RuAl2 [I4/mmm, No. 139], (110) facet, 13.3 Å film by DFT (PBEsol) -> work function φ 4.5 eV
HfTaNbC3 [Imm2], (010) surface, 9.0 Å film by r2SCAN meta-GGA -> work function φ 3.4 eV
φ-AgIn2 [I4/mcm, No. 140], (101) facet, 8.9 Å film by DFT (PBE) -> work function φ 4.0 eV
Ta2N (ditantalum nitride) [I41/amd, No. 141], (110) facet, 6.2 Å film by DFT-LDA -> work function φ 3.5 eV
InCu3O2 [R-3m], (0001) surface, 9.7 Å film by DFT (PBEsol) -> work function φ 4.7 eV
NbSe2 (niobium diselenide) [P63/mmc, No. 194], two-dimensional structure, 4 layers by DFT-LDA -> work function φ 5.8 eV; vs experiment: NbSe2 (P63/mmc): work function 5.9 eV
NbMn [R-3m, No. 166], (10-10) facet, 6.0 Å film by revPBE (remark: doubtful) -> work function φ 3.9 eV
MoIr [P-6m2, No. 187], (11-20) facet, 6.9 Å film by DFT (PBEsol) -> work function φ 4.4 eV
Ir (iridium), (001) facet, 21.1 Å film by revPBE -> work function φ 5.4 eV; vs experiment: work function 5.67 eV (fcc, single crystal, (001) face)
PtNi3Al4 [P4/mmm], (110) surface, 10.2 Å film by WC -> work function φ 4.7 eV
FeMoSi2 [P21, No. 4], (001) facet, 9.4 Å film by r2SCAN meta-GGA (remark: doubtful) -> work function φ 3.8 eV
NbSSe, neutral Se-on-Nb antisite defect (Se_Nb) in a sheet, 36-atom cell by vdW-DF-cx (remark: doubtful) -> work function φ 5.9 eV